DFT results

According to DFT-PBE, tetragonal barium manganese arsenide [I4/mmm] (spins ferromagnetic) has a cell length a of 3.898 Å, a c lattice constant of 13.48 Å, a calculated density of 6.435 g/cm^3 and an average distance from each atom to its closest neighbor of 2.607 Å. Experimentally, BaMn2As2 (tetragonal ThCr2Si2-type, I4/mmm) has a = 4.168, c = 13.468 Å (300 K, neutron powder diffraction).
At the DFT-PBE level, tetragonal Mn₄Hf₄P₇ [I4/mmm] shows a cell length a of 12.68 Å and a c lattice constant of 5.085 Å.
According to DFT-PBEsol, monoclinic SnCoAg₂ [Pm] (no spin) has a cell length a of 5.400 Å, a b-axis length of 4.342 Å, a c lattice constant of 5.529 Å, a calculated density of 10.08 g/cm^3 and an average distance from each atom to its closest neighbor of 2.638 Å.
At the DFT-PBE level, rhombohedral ordered CdSn₀.₅Ge₀.₅O₃ [R3] (+0.5% biaxial strain in the (0001) plane) shows a cell length a of 5.511 Å, a c lattice constant of 13.61 Å, a calculated density of 7.127 g/cm^3, an average distance from each atom to its closest neighbor of 2.018 Å, a min. Ge–1NN distance of 1.929 Å and a distance from Ge to its farthest first-shell neighbor of 1.973 Å.